We ran r2SCAN on cubic K3LiBr4 (Pm-3m) and found that its mean electron mass is 0.42 electron masses.

When 2H-AlN ((0001) in-plane biaxial strain of +2%) is calculated with PBE, the calculated smallest direct gap is 3.656 eV. In the lab, unstrained AlN (wurtzite, P63mc) shows a band gap of 6.2 eV (300 K, direct).

We ran vdW-DF2 on trigonal RuAgPt2 (P3m1) and found that its density of states within about 0.2 eV of the Fermi level is 1.473 states/eV per atom and its mean Fermi velocity is 2.570 10⁵ m/s.

When antifluorite Rb2Te is calculated with PBEsol0, the calculated band gap is 3.22 eV. In the lab, Rb2Te (phase not stated) shows a band gap of 3.3 eV.

When hexagonal CsSnAs (P6_3mc) is calculated with PBEsol+D3(BJ), the energy of formation is -0.43 eV per atom.

We ran PBEsol on hexagonal TaNbN2 (P-6m2) and found that its bulk modulus is 350 GPa.

When trigonal Nb2WCN2 (P3m1) is calculated with r2SCAN, the density of states within about 0.2 eV of the Fermi level is 0.143 states/eV per atom, the Drude plasma energy (mean over directions) is 1.686 eV, the Drude plasma energy (in the basal plane) is 1.841 eV, the Drude plasma energy (along c) is 1.323 eV, the resistivity times mean free path, ρλ (mean over directions) is 53.39 10⁻¹⁶ Ω m² and the resistivity times mean free path, ρλ (in the basal plane) is 46.61 10⁻¹⁶ Ω m².

We ran r2SCAN on TiTaAl2 (P4/mmm) and found that its volume is 16.3 Å³ per atom.

When trigonal TaNbCN (P3m1) is calculated with r2SCAN, the density of states within about 0.2 eV of the Fermi level is 0.472 states/eV per atom and the mean Fermi velocity is 4.144 10⁵ m/s.

When hexagonal LiNbO2 (P6_3/mmc) (4 GPa) is calculated with HSE06@PBE, the calculated smallest direct gap is 2.466 eV.

We ran PBEsol on C54 TiSi2 (Fddd) (at 4 GPa) and found that its volume is 13.5 Å³ per atom. In experiments on TiSi2 (Fddd) at ambient pressure, the volume is 14.14 Å³/atom (diffraction).

We ran r2SCAN on trigonal CaMg2N2 (P-3m1) and found that its calculated band gap is 2.77 eV. Experimentally, it has a band gap of 3.2 eV (trigonal P-3m1, powder, 300 K, diffuse reflectance).